Computed values

orthorhombic Eu3Sb4S9 [Pnma, #62] | revPBE+D3 | net magnetic moment 1.3 μB/atom
Nb5Ga3 [I4/mcm] | r2SCAN0 | formation energy -0.5 eV/atom; vs experiment: formation enthalpy = -212 kJ/mol, or -0.2747 eV/atom (powder, high-temperature direct synthesis calorimetry)
γ-LiAlO2 | DFT (LDA) | formation energy -3.0 eV/atom; vs experiment: formation enthalpy = -1188 kJ/mol (298.15 K, isoperibol solution calorimetry)
orthorhombic Tb4GaSbS9 [Aea2, #41], on the r2SCAN structure | G0W0@HSE06 (remark: 4f levels left out) | calculated least direct gap 3.71 eV; vs experiment: band gap = 2.44 eV (orthorhombic)
hexagonal HoMnO3 [P63cm, #185] | r2SCAN+D3 | formation energy -3.1 eV/atom
orthorhombic K2AgVS4 [Fddd, #70], on the r2SCAN+rVV10 structure | evGW0 | calculated least direct gap 3.15 eV
hcp Mg [P63/mmc, #194] | HSE06+D3 | isotropic shear modulus 25.1 GPa | isotropic Young's modulus 63.0 GPa | isotropic Poisson's ratio 0.254 | elastic constant C11 72.9 GPa | elastic constant C12 29.7 GPa | elastic constant C13 23.2 GPa; vs experiment: shear modulus = 16.7 GPa (polycrystal, 99.9+% purity), Young's modulus = 45 GPa (hexagonal), Poisson's ratio = 0.28 (polycrystal, 293 K), C11 = 59.4 GPa (hcp, single crystal, 300 K, adiabatic), C12 = 26.12 GPa (hexagonal, single crystal, 298 K), C13 = 20.8 GPa (single crystal, 298 K, adiabatic)
Ti2AlN [P63/mmc] | PET-OMAD, Reuss's bound at 300 K, on a structure that the potential relaxed and DFT didn't | bulk modulus 136 GPa; vs experiment: bulk modulus = 169 GPa (MAX phase)
alpha-Ta2C | DFT (r2SCAN) | volume 14 Å³/atom; vs experiment: volume = 13.77 Å³/atom (293 K, diffraction)
rutile FeF2 [P42/mnm] | RPBE | spin moment of Fe 3.35 μB; vs experiment: ordered moment = 3.93 μB (rutile, single crystal, for Fe, high-energy nonresonant magnetic x-ray diffraction)
orthorhombic YNiSi3 [Cmmm, #65] | rev-vdW-DF2 | formation energy -0.7 eV/atom
tetragonal AgGaS2 | revPBE | formation energy -0.5 eV/atom; vs experiment: formation enthalpy = -302.8 kJ/mol (298 K, EMF)
orthorhombic FeSi2 | PBE+D3 | longitudinal speed of sound 8.63 km/s | transverse speed of sound 5.23 km/s | Debye temperature 749 K; vs experiment: Debye temperature = 630 K (0 K, calorimetric, heat capacity)
tetragonal CuB2O4 [I-42d, #122] | revPBE+D3 | spin moment of Cu 0.64 μB
cubic EuF2 [Fm-3m, #225] | r2SCAN+D3 | spin moment of Eu 6.78 μB
orthorhombic KIn(TeO3)2 [Pnma, #62] | HSEsol | lattice constant a 13.193 Å | lattice constant b 5.809 Å | lattice constant c 8.217 Å; vs experiment: a = 13.304, b = 5.834, c = 8.251 Å (298 K, diffraction, on the paper's own axes)